| crystal | space group | system | measured | functional | remark | result |
|---|---|---|---|---|---|---|
| chalcopyrite AgInSe$_{2}$ | - | - | a = 6.091, c = 11.712 Å (chalcopyrite) | BLYP | - | lattice parameter a 6.337 Å; lattice parameter c 12.327 Å |
| chalcostibite CuSbS$_{2}$ | - | - | - | r2SCAN+D3 | of the electrons alone, at long wavelengths | refractive index (RI) 3.51; optical birefringence 0.181 |
| buetschliite (K$_{2}$Ca(CO$_{3}$)$_{2}$) | - | - | - | SCAN | - | calculated energy band gap 5.08 eV |
| thulium nickel borocarbide (TmNi2B2C) | I4/mmm, #139 | - | a = 3.487, c = 10.586 Å (295 K, neutron diffraction) | r²SCAN | - | lattice parameter a 3.462 Å; lattice parameter c 10.503 Å |
| alpha-AgGaO$_{2}$ | - | - | band gap 2.38 eV (α, delafossite) | PBE0 | - | calculated energy band gap 2.74 eV |
| rock-salt BaS | Fm$\bar{3}$m, No. 225 | - | volume 32.58 Å³/atom (diffraction) | revTPSS | - | average volume per atom 33.0 Å3/atom |
| Heusler Ni$_{2}$TiGa | Fm$\bar{3}$m, No. 225 | - | - | HSE06+D3 | - | magnetic moment 0.17 μB/atom |
| PbBi2S4 | Pnma | - | a = 11.802, b = 4.076, c = 14.569 Å (diffraction, on the paper's own axes) | r2SCAN0 | it relaxed far from the starting structure | lattice parameter a 12.205 Å; b lattice parameter 4.033 Å; lattice parameter c 14.707 Å |
| rock-salt NiO | - | r2SCAN+U relaxed structure | NiO (R-3m): band gap 4.0 eV (powder, O K-edge x-ray emission and absorption) | HISS | - | calculated smallest direct band-gap energy E$_{g}$,dir 6.15 eV |
| CsLu$_{7}$Se$_{11}$ | Cmce, No. 64 | - | - | HSE | - | formation energy per atom -2.03 eV atom⁻¹ |
| O'3-NaNiO2 | C2/m | - | - | r2SCAN+D4 | - | elastic constant C$_{33}$ 218 GPa; elastic constant C$_{44}$ 74.8 GPa; elastic constant C$_{66}$ 89.6 GPa |
| A-type Pr2O3 | P-3m1 | on the r2SCAN structure | band gap 3.9 eV (single crystal, optical absorption edge) | G0W0@r2SCAN | 4f levels left out | calculated energy band gap 5.69 eV |